Q: What does DFT (PBEsol) give for hexagonal YNi4B (P6/mmm, No. 191) (at 5 GPa)?
A: The computed band gap is 0.00 eV.
Experimentally, YNi4B (P6/mmm) at ambient pressure has a band gap of 0 eV (a metal, no gap).

Task: estimate the r²SCAN+rVV10 result for B2 CoGa ((111) biaxial strain, ε = +1.5%).
Answer: volume per atom 11.6 Å³/atom
When unstrained CoGa (Pm-3m) is measured, the volume is 11.98 Å³/atom (diffraction).

Task: estimate the DFT (PBEsol) result for Ag2SiTe3 (Cm) (+2.25% shear strain between [100] and [010]).
Answer: DOS within ~0.4 eV of EF 0.395 states/eV per atom, strain-induced change in total energy 0.035 meV atom⁻¹ and tangential stress 0.031 GPa

Task: estimate the r²SCAN+D3(BJ) result for Mg2Cu3ZnS6 (P2/m) (remark: doubtful: it includes the strain energy of another functional's geometry).
Answer: E_f -0.79 eV atom⁻¹

Q: What does hybrid DFT (HSE06) give for Cu2TiSe2Te (Imm2)?
A: The computed minimum direct energy gap is 1.518 eV.

Task: estimate the DFT (PBEsol) result for hexagonal BaPt3Cu2 (P6/mmm, No. 191).
Answer: incompressibility 147 GPa

Q: What does LDA (VWN) give for orthorhombic Ni5Si (Cmmm, No. 65) (magnetic ordering: ferromagnetic)?
A: The net magnetization is 0.00 μB/atom.

Q: What does OFR2 give for tetragonal Ba2CuCl6 (I4/mmm, No. 139)?
A: The E_f is -2.02 eV atom⁻¹.

Q: What does DFT (LDA) give for hexagonal PdTe (P6_3mc, No. 186)?
A: The DOS within ~0.2 eV of EF is 0.866 states/eV per atom.

Task: estimate the LDA (VWN) result for cubic Co7Ag (Fm-3m, No. 225).
Answer: computed band gap 0.00 eV

Q: What does DFT (r2SCAN) give for trigonal Li2ThBi2 (P-3m1, No. 164)?
A: The volume per atom is 28.7 Å³/atom.

Task: estimate the PBEsol+SOC result for tetragonal Y2Sc2O (P4/mmm, No. 123) (at 8 GPa).
Answer: DOS within ~0.2 eV of EF 0.977 states/eV per atom

Task: estimate the hybrid DFT (HSE06) result for PbHgSe2 (P4/mmm) (remark: doubtful: it includes the strain energy of another functional's geometry).
Answer: E_f -0.32 eV atom⁻¹

Task: estimate the DFT (PBEsol) result for PdAl (P213).
Answer: volume per atom 14.3 Å³/atom

Q: What does N12 give for trigonal KMoOsO6 (P-31m, No. 162) (remark: doubtful)?
A: The net magnetization is 0.05 μB/atom.

Q: What does DFT (r2SCAN) give for orthorhombic MnVO4 (Cmmm, No. 65)?
A: The E_f is -2.37 eV atom⁻¹.